Simulation summary

We ran DD-r2SCANH on H substituting for O (site 3 of 4) in SrB4O7 (Pmn21) (1 in 28) (remark: doubtful) and found that its computed maximum bandgap in the neighbourhood of the Fermi energy is 4.689 eV. In experiments on undoped SrB4O7 (orthorhombic Pmn21), the optical gap is 10.33 eV (optical absorption edge).

When Mo substituting for Nb in LiSc2NbO6 (R3) (1 in 4) is calculated with HISS (remark: doubtful), the computed maximum bandgap in the neighbourhood of the Fermi energy is 2.764 eV.

We ran vdW-DF-C09 on hexagonal barium titanium oxide and found that its computed maximum bandgap in the neighbourhood of the Fermi energy is 1.799 eV and its computed E_LUMO − E_HOMO is 1.799 eV. In experiments on BaTiO3 (P4mm), the band gap is 3.1 eV (single crystal).

When a neutral O vacancy (next to 6 Zn) in MgZn5O6 (C2/m) (36-atom cell) is calculated with HSE06, the computed maximum bandgap in the neighbourhood of the Fermi energy is 2.303 eV and the computed E_LUMO − E_HOMO is 2.303 eV.

When Li2HOCl (P4mm) is calculated with B3PW91, the computed maximum bandgap in the neighbourhood of the Fermi energy is 7.399 eV and the computed E_LUMO − E_HOMO is 7.399 eV.

When SrHOI (P63mc) is calculated with HSE06, the computed maximum bandgap in the neighbourhood of the Fermi energy is 4.598 eV and the computed E_LUMO − E_HOMO is 4.598 eV.

We ran HSE06 on S_Se in chalcopyrite copper aluminium diselenide (1/16 substitution) and found that its computed maximum bandgap in the neighbourhood of the Fermi energy is 2.335 eV and its computed E_LUMO − E_HOMO is 2.335 eV. As measured, undoped CuAlSe2 (chalcopyrite, I-42d) has a band gap of 2.7 eV (298 K).

When a neutral Zr vacancy (site 1 of 2) in ZrO2 (C2/m) (36-atom cell) is calculated with SCAN+rVV10, the computed maximum bandgap in the neighbourhood of the Fermi energy is 3.120 eV and the computed E_LUMO − E_HOMO is 0.657 eV. As measured, undoped ZrO2 (P21/c) has a band gap of 5.5 eV.